Calculated properties

We ran r²SCAN+rVV10 on cubic ScCoTe (space group F-43m) and found that its calculated energy gap is 1.1 eV.

When Ca2LaTl (space group I-4) is calculated with r²SCAN+rVV10, the calculated energy gap is 0.0 eV.

When monoclinic SnRb4SeCl4 (space group C2/m) is calculated with HSE06, the calculated energy gap is 2.4 eV.

We ran HSE06 on tetragonal Na4SiSe4 (space group P-421c) and found that its calculated energy gap is 3.0 eV.

When V6Ni16Si7 (space group Fm-3m) is calculated with r²SCAN+rVV10, the calculated energy gap is 0.0 eV.

When CdGa4Sb4Te (space group Cm) is calculated with HSE06, the calculated energy gap is 0.9 eV. In experiments on CdGa4Sb4Te (alloy, F-43m), the band gap is 0.8 eV (300 K, handbook value).

When orthorhombic AlCsSeI2 (space group Immm) (start: r²SCAN) is calculated with GW (G0W0 from r²SCAN), the calculated energy gap is 5.1 eV.

We ran an optimally tuned hybrid with spin-orbit coupling on Rb2MgCdBr6 (space group P4/m) and found that its calculated energy gap is 4.8 eV.

When Lu3SeSF5 (space group R3m) is calculated with G0W0 with spin-orbit coupling, the calculated energy gap is 3.8 eV.

When orthorhombic Mg2Li2GeO5 (space group Cmc21) is calculated with HSE06, the calculated energy gap is 4.2 eV.

When tetragonal Cs2TeBr2F4 (space group I4/mmm) is calculated with HSE06, the calculated energy gap is 3.3 eV.

We ran PBE0 on tetragonal SrHfO3 (space group I4/mcm) and found that its calculated energy gap is 6.5 eV. Experiment gives SrHfO3 (cubic perovskite, Pm-3m) a band gap of 6.1 eV.

We ran r²SCAN+rVV10 on orthorhombic TaOsRb2O6 (space group Imma) and found that its calculated energy gap is 1.0 eV.

When rhombohedral mercury(II) selenide (space group R-3) is calculated with r²SCAN+rVV10, the calculated energy gap is 0.8 eV. Measurements on HgSe (F-43m) find a band gap of 0.0 eV (zero-gap material).

We ran HSE06 on orthorhombic AlSO4F (space group Pnna) and found that its calculated energy gap is 8.5 eV.

We ran HSE06 on Cs2AcBr5 (space group Cmcm) and found that its calculated energy gap is 5.2 eV.

We ran r2SCAN on hexagonal Ir3VTa2 (space group P63/mmc) and found that its calculated energy gap is 0.0 eV.

When α-tellurium(I) iodide (space group P-1) is calculated with HSE06, the calculated energy gap is 1.4 eV. In experiments on it, the band gap is 1.3 eV (α, single crystal, electrical conductivity vs temperature).

We ran r2SCAN on orthorhombic ReCrB (space group Ima2) and found that its calculated energy gap is 0.0 eV.

When tetragonal Cu3N4H12Br4 (space group I4/m) is calculated with HSE06, the calculated energy gap is 2.5 eV.

We ran r2SCAN on trigonal Al3Ru2 (space group P-3m1) and found that its calculated energy gap is 0.0 eV.

We ran HSE06 on rhombohedral InBiTe2 (space group R-3m) and found that its calculated energy gap is 0.0 eV.

We ran PBEsol on ScMgIn (space group I4mm) and found that its calculated energy gap is 0.0 eV.

We ran HSE06 on RbCu3O2 (space group P-3m1) and found that its calculated energy gap is 2.8 eV.